DFT results

formula  space group  system  theory  remark  result  measured
TiPtSi  Pnma, No. 62  +1.2% biaxial strain in the (100) plane  DFT (PBE)  -  strain energy per atom 4.137 meV atom⁻¹; avg. in-plane stress (+ = tension) 3.780 GPa  -
Ge2TeSe  P4/mmm, No. 123  -  rev-vdW-DF2  without LO-TO splitting  highest phonon wavenumber at q = 0 (without LO–TO splitting) 88 cm^-1  -
SiGe  R3m, No. 160  +2.4% biaxial strain in the (0001) plane  PET-MAD-S 1.6 (machine-learned potential)  -  strain energy per atom 13.01 meV atom⁻¹; avg. in-plane stress (+ = tension) 3.925 GPa  -
SrLuFe2O5  Pmma, No. 51  -  PBE+U  -  lattice parameter a 7.758 Å; b 3.902 Å; unit-cell parameter c 7.579 Å  -
KNaTa2O6  P4/mmm, No. 123  -1.2% biaxial strain in the (110) plane  SevenNet-0 (machine-learned potential)  -  strain energy per atom 4.234 meV atom⁻¹; avg. in-plane stress (+ = tension) -4.465 GPa  -
NaSn3  Pm-3m, No. 221  -  PET-MAD-S 1.6 (machine-learned potential)  -  isotropic shear modulus μ (Hill approximation) 16.45 GPa; VRH Young's modulus 43.40 GPa; elastic tensor component C11 58.27 GPa; elastic tensor component C12 31.02 GPa; elastic tensor component C44 18.64 GPa; Poisson's ratio (Voigt–Reuss–Hill average) 0.320  -
AgCuNiIn  F-43m  -  r2SCAN meta-GGA  -  average DOS within approximately ±0.2 eV of the Fermi level 0.416 states/eV per atom; average Fermi velocity 8.602 10⁵ m/s  -
La2S2Te  I4/mmm, No. 139  at 2 GPa  HSE06@PBE  -  computed band gap E_g 1.92 eV  -
WSSe  P-3m1, No. 164  -  MACE-MPA-0+D3(BJ) (machine-learned potential)  -  elastic tensor component C44 6.42 GPa; Poisson's ratio (Voigt–Reuss–Hill average) 0.283  -
BaPbSn2O6  P4/mmm, No. 123  -  MACE-MPA-0 (machine-learned potential)  -  elastic tensor component C44 77.47 GPa  -
Ba2Zr2N3F3  P-4m2, No. 115  -  DFT (PBE)  -  lattice parameter a 4.273 Å; unit-cell parameter c 8.852 Å; density 5.713 g/cc; ⟨d_NN⟩ 2.312 Å  -
TaNbMo2S8  Pm, No. 6  -3.6% uniaxial strain along [010]  DFT-LDA  -  average DOS within approximately ±0.4 eV of the Fermi level 0.511 states/eV per atom  -
Rb2Cs2Se3S3  Cm, No. 8  -  PW91  -  electron effective mass 0.63 m0  -
Ga4TeSeS2  Cm, No. 8  -  r2SCAN meta-GGA  -  density 4.695 g/cc; ⟨d_NN⟩ 2.489 Å  -
CuSnO2  I4mm, No. 107  -  PBE+D3(BJ)  -  average DOS within approximately ±0.2 eV of the Fermi level 0.566 states/eV per atom; average Fermi velocity 3.029 10⁵ m/s; near-E_F spin polarization -7.75 %; isotropic shear modulus μ (Hill approximation) 22.45 GPa; VRH Young's modulus 62.04 GPa; elastic tensor component C11 128.2 GPa  -
In3PAs2  P3m1, No. 156  -  RPBE  -  average volume per atom 29.9 Å^3/atom  -
orthorhombic PtSi  Pnma  +2% uniaxial strain along [010]  DFT (PBE)  -  average DOS within approximately ±0.2 eV of the Fermi level 0.233 states/eV per atom; strain energy per atom 3.175 meV atom⁻¹; uniaxial stress σ (positive in tension) 3.287 GPa  -
Cu2GaAlO4  P-3m1, No. 164  -  DFT (PBE)  -  elastic tensor component C33 485.6 GPa; elastic tensor component C44 33.80 GPa; Poisson's ratio (Voigt–Reuss–Hill average) 0.313; polycrystalline P-wave velocity 6.727 km s⁻¹; transverse acoustic velocity v_T in polycrystalline form 3.509 km s⁻¹; Debye characteristic temperature from elastic data 528.2 K  -
BiTaO4  I41/amd  -  DFT (PBEsol)  -  lattice parameter a 7.453 Å; unit-cell parameter c 6.763 Å; density 8.026 g/cc; ⟨d_NN⟩ 1.939 Å; d_min(O–first shell) 1.855 Å; d_max from O to its first coordination shell 1.855 Å  BiTaO4 (phase not stated): density = 9.149 g/cm³ (from XRD lattice parameters)
GeC  Pm  -  DFT (PBE)  -  average volume per atom 12.8 Å^3/atom  -
AuCrO2  R-3m, No. 166  -  r2SCAN meta-GGA  not the ground state  lowest q = 0 optical phonon frequency ν_opt (minus sign if imaginary) 114.9 cm^-1  -
In2Al4N5Sb  P3m1, No. 156  -  rev-vdW-DF2  -  density 5.052 g/cc; ⟨d_NN⟩ 2.026 Å; lattice parameter a 3.200 Å; unit-cell parameter c 19.62 Å; mean first-shell distance ⟨R⟩ for the Sb site 2.764 Å  -
InAlTe3  P63/mmc, No. 194  -  DFT (PBEsol)  doubtful  average DOS within approximately ±0.2 eV of the Fermi level 0.189 states/eV per atom  -
A15 Nb3Ge  Pm-3n  -1% biaxial strain in the (110) plane  r2SCAN meta-GGA  -  average DOS within approximately ±0.2 eV of the Fermi level 1.219 states/eV per atom; strain energy per atom 2.278 meV atom⁻¹; avg. in-plane stress (+ = tension) -2.737 GPa  -
Zr3Ge3N8  R3, No. 146  +1% biaxial strain in the (0001) plane  DFT (PBEsol)  -  strain energy per atom 1.662 meV atom⁻¹; avg. in-plane stress (+ = tension) 2.234 GPa  -
Si5GeN8  Pm, No. 6  -  DFT (PBEsol)  -  electron effective mass 0.47 m0  -
InS  Pm-3m, No. 221  -  DFT (PBE)  doubtful: it includes the strain energy of another functional's geometry  energy per atom referenced to the I4/mcm structure 293.6 meV atom⁻¹  -
TiVSi4  Amm2, No. 38  +1.2% biaxial strain in the (010) plane  DFT (PBE)  -  average DOS within approximately ±0.2 eV of the Fermi level 0.502 states/eV per atom  -
CuSnF6  R-3  +2% uniaxial strain along [0001], other dimensions held  DFT (PBEsol)  -  net magnetic moment μ 0.12 μ_B/atom  -
zinc-blende AlAs  F-43m, No. 216  -1% biaxial strain in the (001) plane  PET-OMat-S (machine-learned potential)  without LO-TO splitting  highest phonon wavenumber at q = 0 (without LO–TO splitting) 353 cm^-1  unstrained AlAs (zinc blende, F-43m): highest zone-centre phonon = 363 cm⁻¹ (Raman)
CsO3Cl  R3m  -  DFT (PBEsol)  -  isotropic shear modulus μ (Hill approximation) 8.20 GPa; VRH Young's modulus 20.85 GPa; elastic tensor component C11 32.82 GPa; elastic tensor component C12 12.23 GPa; elastic tensor component C13 10.16 GPa  -
TiSiO4  Cmmm, No. 65  -  PBE0  -  computed band gap E_g 3.36 eV  -